Simulation summary

When monoclinic KDy(CO3)2 [C2/c, monoclinic] is calculated with HSE06 (remark: 4f levels left out), the computed E_gap is 6.3 eV.

We ran HSE06 on Sr4Zr3O10 [Pbca] and found that its computed E_gap is 5.3 eV.

When orthorhombic Ca2PF [Pnma, orthorhombic] is calculated with r2SCAN, the computed E_gap is 1.4 eV.

We ran HSE06 on orthorhombic Au3AsTe4 [Pmn21, orthorhombic] (remark: without spin-orbit coupling) and found that its computed E_gap is 0.1 eV.

We ran HSE06 on LaY3O6 [Ia-3] and found that its computed E_gap is 5.5 eV.

When hexagonal SrAu4Zn6 [P-6m2, hexagonal] is calculated with r2SCAN, the computed E_gap is 0.0 eV.

We ran HSE06 on ZnAlSbTe [Pmn21] and found that its computed E_gap is 2.1 eV.

When monoclinic Cs4Re6S13 [C2/c, monoclinic] is calculated with an optimally tuned hybrid with spin-orbit coupling, the computed E_gap is 2.4 eV.

When orthorhombic In2GeS [Cmcm, orthorhombic] is calculated with HSE06, the computed E_gap is 0.0 eV.

When Ga3SiCN3 [Pmn21] is calculated with an optimally tuned hybrid with spin-orbit coupling, the computed E_gap is 3.8 eV.

We ran r²SCAN0 on monoclinic K2HfF6 [C2/c, monoclinic] and found that its computed E_gap is 10.1 eV.

When tetragonal Ag2CuAsSe4 [I-4, tetragonal] is calculated with HSE06, the computed E_gap is 0.4 eV.

We ran HSE06 on tetragonal AgGaTe2 [I-42d, tetragonal] and found that its computed E_gap is 1.2 eV. Measurements on it find a band gap of 1.32 eV (chalcopyrite, 300 K).

We ran r²SCAN+rVV10 on hexagonal LaNbGe3 [P63/mmc, hexagonal] and found that its computed E_gap is 0.0 eV.

We ran r2SCAN on delafossite AgScO2 and found that its computed E_gap is 2.5 eV. In the lab, it shows an optical gap of 3.8 eV (powder, diffuse reflectance).

When dolomite CaMg(CO3)2 [R-3, rhombohedral] is calculated with HSE06, the computed E_gap is 7.2 eV.

We ran r2SCAN on tetragonal Ru3Si [P4/mmm, tetragonal] and found that its computed E_gap is 0.0 eV.

We ran HSE06 on tetragonal LuBiO4 [P4/nbm, tetragonal] and found that its computed E_gap is 2.3 eV.

We ran HSE06 on double perovskite La2MgSnO6 and found that its computed E_gap is 5.8 eV.

We ran HSE06+D3 on orthorhombic ZnAlON [Pmc21, orthorhombic] and found that its computed E_gap is 3.5 eV.

When tetragonal Cd5TeS4 [I-4m2, tetragonal] is calculated with HSE06, the computed E_gap is 1.3 eV. Measurements on CdS0.8Te0.2 (alloy, wurtzite, P63mc) find an optical gap of 2.0 eV (film, direct allowed transition, optical transmission).

We ran r2SCAN on Sc2S3 [Immm] and found that its computed E_gap is 1.4 eV. Experimentally, Sc2S3 (Fddd) has a band gap of 2.8 eV.

When orthorhombic Cd2ZnSe3 [Imm2, orthorhombic] is calculated with r2SCAN, the computed E_gap is 1.2 eV. Measurements on Cd2ZnSe3 (alloy, P63mc) find a band gap of 1.99 eV (295 K, photoluminescence).

When ZnBeSi2N4 [Pc] is calculated with QSGW, the computed E_gap is 7.3 eV.